Mg7ZnO8 (space group P2/m), Li substituting for Mg (site 3 of 5), 14.3% Li by GGA-PBEsol → computed largest spacing between adjacent energy levels near the Fermi level 4.007 eV, computed occupied-unoccupied gap 0.000 eV
AgLiCl<sub>2</sub> (space group P3m1, trigonal), neutral chlorine vacancy (next to 3 Ag and 1 Li), 36 atoms per supercell by GGA-PBE (remark: doubtful: the moment doesn't fit the electron count, so bands are partly filled on this k-mesh) → computed largest spacing between adjacent energy levels near the Fermi level 1.822 eV, computed occupied-unoccupied gap 0.000 eV
calcium hexaboride (CaB<sub>6</sub>) (space group Pm-3m, cubic) by HSE06 hybrid DFT (remark: doubtful) → computed largest spacing between adjacent energy levels near the Fermi level 0.353 eV, computed occupied-unoccupied gap 0.353 eV [measured: band gap = 1.0 eV (at X point, approximate, ARPES)]
ferroelectric LiTaO3 (space group R3c), Hg substituting for Li, 1 in 8 by GGA-PBEsol → computed largest spacing between adjacent energy levels near the Fermi level 2.804 eV, computed occupied-unoccupied gap 0.136 eV [measured: undoped LiTaO3 (R3c): band gap = 4.8 eV (powder, UV-vis diffuse reflectance)]
wurtzite AlN (space group P63mc), neutral N vacancy, 36-atom cell by DFT-LDA (remark: doubtful: the moment doesn't fit the electron count, so bands are partly filled on this k-mesh) → computed largest spacing between adjacent energy levels near the Fermi level 2.922 eV, computed occupied-unoccupied gap 0.000 eV [measured: undoped AlN (2H, P63mc): band gap = 6.2 eV (300 K)]
tungsten disulphide (WS<sub>2</sub>), atomically thin sheet by HSE06 hybrid DFT → computed largest spacing between adjacent energy levels near the Fermi level 2.455 eV, computed occupied-unoccupied gap 2.455 eV
SnSi<sub>2</sub>Ge<sub>3</sub> (space group Cm, monoclinic), tantalum replacing tin, on 1 of 5 sublattice sites by DFT-LDA (remark: doubtful: the moment doesn't fit the electron count, so bands are partly filled on this k-mesh) → computed largest spacing between adjacent energy levels near the Fermi level 0.223 eV, computed occupied-unoccupied gap 0.000 eV
YSc2InN4 (space group I-4m2), neutral Y vacancy, 32-atom cell by DFT-LDA (remark: doubtful: the moment doesn't fit the electron count, so bands are partly filled on this k-mesh) → computed largest spacing between adjacent energy levels near the Fermi level 0.852 eV, computed occupied-unoccupied gap 0.000 eV
Al<sub>5</sub>In<sub>3</sub>N<sub>8</sub> (space group P3m1, trigonal), neutral nitrogen vacancy (site 1 of 8), 48 atoms per supercell by GGA-PBEsol → computed largest spacing between adjacent energy levels near the Fermi level 0.516 eV, computed occupied-unoccupied gap 0.000 eV
silicon dioxide (SiO<sub>2</sub>) (space group Fddd, orthorhombic), neutral silicon vacancy, 36 atoms per supercell by r2SCAN meta-GGA → computed largest spacing between adjacent energy levels near the Fermi level 4.009 eV, computed occupied-unoccupied gap 0.645 eV [measured: undoped SiO2 (phase not stated): band gap = 9.0 eV (indirect)]
Al<sub>4</sub>P<sub>3</sub>As (space group Amm2, orthorhombic), lead replacing aluminum (next to 1 As and 3 P), on 1 of 16 sublattice sites by DFT-LDA → computed largest spacing between adjacent energy levels near the Fermi level 0.743 eV, computed occupied-unoccupied gap 0.000 eV
Sn<sub>3</sub>GeO<sub>8</sub> (space group Immm, orthorhombic) by DFT-LDA → computed largest spacing between adjacent energy levels near the Fermi level 0.950 eV, computed occupied-unoccupied gap 0.950 eV